Calculations on monoclinic IrPdNi2Si4 (Pm) with SevenNet-l3i5 (machine-learned potential) yield a Voigt–Reuss–Hill shear modulus of 46.62 GPa and an E_VRH of 128.0 GPa.
With PET-OMat-S (machine-learned potential), we obtain for cubic TaCu (Pm-3m) (started as P4/mmm) a Voigt–Reuss–Hill shear modulus of 25.21 GPa, an E_VRH of 72.34 GPa, a relative energy E_rel vs. the CuPt-type polymorph of -71.10 meV per atom and a Poisson's ratio from the Hill-averaged bulk and shear moduli of 0.435.
Calculations on orthorhombic SnSi3O8 (Immm) with SevenNet-l3i5 (machine-learned potential) yield a Voigt–Reuss–Hill shear modulus of 135.1 GPa, an E_VRH of 339.0 GPa, a highest zone-center phonon frequency of the computed cell of 903.0 cm-1 and a configurational energy (Cmmm ordering taken as zero) of 8.313 meV per atom.
Calculations on tetragonal TiWCu2 (P4mm) with EAM (force field) (remark: doubtful: it relaxed to a cell whose proportions differ from the given one's by over 8%) yield a Voigt–Reuss–Hill shear modulus of 64.69 GPa, an E_VRH of 170.7 GPa, an elastic stiffness constant C11 of 221.3 GPa, an elastic stiffness constant C12 of 141.3 GPa, an elastic stiffness constant C13 of 131.4 GPa and an elastic stiffness constant C33 of 181.2 GPa.
Calculations on tetragonal LiInSe2 (P-4m2) with MACE-MPA-0+D3(BJ) (machine-learned potential) yield a Voigt–Reuss–Hill shear modulus of 14.52 GPa, an E_VRH of 38.60 GPa, an elastic stiffness constant C11 of 69.73 GPa, an elastic stiffness constant C12 of 17.50 GPa, an elastic stiffness constant C13 of 30.19 GPa and an elastic stiffness constant C33 of 46.75 GPa.
Calculations on cubic La2ZnTiO6 (Fm-3m) with SevenNet-l3i5 (machine-learned potential) yield a Voigt–Reuss–Hill shear modulus of 53.66 GPa, an E_VRH of 145.6 GPa, an elastic stiffness constant C11 of 247.8 GPa, an elastic stiffness constant C12 of 130.5 GPa, an elastic stiffness constant C44 of 50.58 GPa and a Poisson's ratio from the Hill-averaged bulk and shear moduli of 0.357.
With SevenNet-0 (machine-learned potential), we obtain for β-Co a Voigt–Reuss–Hill shear modulus of 56.42 GPa, an E_VRH of 146.7 GPa, an elastic stiffness constant C11 of 168.6 GPa, an elastic stiffness constant C12 of 99.52 GPa and an elastic stiffness constant C44 of 78.39 GPa. Measurements on it find a Young's modulus of 199.7 GPa (β (fcc), 298 K), a C11 of 225 GPa (298 K), a C12 of 160 GPa (298 K) and a C44 of 92 GPa (298 K). Measurements on Co (P63/mmc) find a shear modulus of 79 GPa.
Calculations on trigonal Au3Cu3Sn5In (P3m1) with MACE-MPA-0 (machine-learned potential) yield a Voigt–Reuss–Hill shear modulus of 17.53 GPa, an E_VRH of 48.50 GPa, an elastic stiffness constant C11 of 87.62 GPa, an elastic stiffness constant C12 of 65.38 GPa, an elastic stiffness constant C13 of 52.00 GPa and an elastic stiffness constant C33 of 110.6 GPa.
Calculations on monoclinic Bi5Sb3S12 (Pm) with PET-OMAD-S (machine-learned potential) yield a Voigt–Reuss–Hill shear modulus of 19.13 GPa, an E_VRH of 48.19 GPa, a Poisson's ratio from the Hill-averaged bulk and shear moduli of 0.259, a longitudinal sound velocity vl (polycrystalline) of 3.074 km/s, a shear sound speed (polycrystalline) of 1.752 km/s and a θD from the mean sound velocity of 201.2 K.
With SevenNet-l3i5 (machine-learned potential), we obtain for orthorhombic MnCu7Bi4 (Amm2) (remark: doubtful: it relaxed to a cell whose proportions differ from the given one's by over 8%) a Voigt–Reuss–Hill shear modulus of 15.05 GPa and an E_VRH of 42.42 GPa.
With DFT-PBEsol, we obtain for trigonal InGaAlSb3 (P3m1) (remark: doubtful) a Voigt–Reuss–Hill shear modulus of 23.10 GPa, an E_VRH of 59.81 GPa, an elastic stiffness constant C11 of 80.24 GPa, an elastic stiffness constant C12 of 38.00 GPa, an elastic stiffness constant C13 of 26.35 GPa and an elastic stiffness constant C33 of 95.43 GPa.
With SevenNet-l3i5 (machine-learned potential), we obtain for trigonal Hf2TiC3 (P-3m1) a Voigt–Reuss–Hill shear modulus of 174.1 GPa, an E_VRH of 422.5 GPa, an elastic stiffness constant C11 of 477.1 GPa, an elastic stiffness constant C12 of 128.4 GPa, an elastic stiffness constant C13 of 141.8 GPa and an elastic stiffness constant C33 of 436.8 GPa.
Calculations on NiFeSb (F-43m) with PET-OMat-S (machine-learned potential) (remark: not the ground state) yield a Voigt–Reuss–Hill shear modulus of 27.65 GPa, an E_VRH of 76.71 GPa, an elastic stiffness constant C11 of 145.2 GPa, an elastic stiffness constant C12 of 97.02 GPa, an elastic stiffness constant C44 of 30.33 GPa and a Poisson's ratio from the Hill-averaged bulk and shear moduli of 0.387.
With DFT (LDA), we obtain for ZrSSe (P3m1) a Voigt–Reuss–Hill shear modulus of 28.24 GPa, an E_VRH of 68.78 GPa, an elastic stiffness constant C11 of 135.3 GPa, an elastic stiffness constant C12 of 28.15 GPa and an elastic stiffness constant C13 of 10.10 GPa.
Calculations on orthorhombic Ga3AlN2P2 (Cmm2) with PET-MAD-S 1.6 (machine-learned potential) yield a Voigt–Reuss–Hill shear modulus of 68.32 GPa and an E_VRH of 171.9 GPa.
Calculations on trigonal Hg2SSe (P3m1) with DFT-PBE (remark: doubtful) yield a Voigt–Reuss–Hill shear modulus of 13.47 GPa, an E_VRH of 36.79 GPa, an elastic stiffness constant C11 of 64.04 GPa, an elastic stiffness constant C12 of 40.09 GPa, an elastic stiffness constant C13 of 31.18 GPa and an elastic stiffness constant C33 of 77.27 GPa.